formula & space group & case & functional & remark & result & expt. \\
\hline
Cd3ZnSe3Te & Cm & +0.75% uniaxial strain along [100] & r²SCAN & - & atomic volume 28.8 Å³/atom & - \\
beta-divanadium pentoxide & - & -1.2% biaxial strain in the (001) plane & SCAN+rVV10 & - & atomic volume 11.0 Å³/atom & unstrained V2O5 (Pmmn): volume = 12.80 Å³/atom (292 K, diffraction) \\
Ti₅Nb₃ & No. 123 & - & PET-OMAD-S (machine-learned potential) & - & Hill shear modulus 14.13 GPa; E_VRH 40.69 GPa; C11 131.1 GPa; C12 97.91 GPa; C13 105.5 GPa; C33 149.0 GPa & - \\
ordered K₀.₅Rb₁.₅PdH₂ & No. 38 & - & DD-RSH-CAM & - & theoretical band gap Eg 2.31 eV & - \\
AlB2N3 & P-4m2 & at 1.5 GPa & GGA-PBEsol & - & atomic volume 7.2 Å³/atom & - \\
ordered PtS₀.₇₅Se₀.₅Te₀.₇₅ & No. 156 & - & SCAN+rVV10 & - & heat of formation -0.04 eV atom⁻¹ & - \\
Ga₃Al₃P₂Sb₄ & No. 156 & -0.75% uniaxial strain along [11-20] & r²SCAN & - & avg. transverse strain εT 0.194 % & - \\
Al₆As₅Sb & No. 156 & +3% biaxial strain in the (0001) plane, other dimensions held & GGA-PBEsol & - & energy relative to the unstrained structure 20.70 meV/atom; average in-plane normal stress (+ tensile, − compressive) 4.375 GPa & - \\
2H-niobium(IV) sulfide & - & +3% uniaxial strain along [11-20], other dimensions held & DFT-LDA & without LO-TO splitting & highest phonon wavenumber at q = 0 (without LO–TO splitting) 400 cm-1 & unstrained NbS2 (3-layer polytype, R3m): highest zone-centre phonon = 450 cm⁻¹ (Raman spectroscopy) \\
Ti₄AgInN₂ & No. 187 & - & HSE & doubtful: it includes the strain energy of another functional's geometry & heat of formation -1.07 eV atom⁻¹ & - \\
MnAgZnIn & P4mm & -2.25% uniaxial strain along [110], other dimensions held & r²SCAN & - & net magnetic moment μ 0.88 μB/atom & - \\
ordered Sc₀.₅Ga₀.₅N & No. 12 & - & GGA-PBEsol & - & atomic volume 10.4 Å³/atom & - \\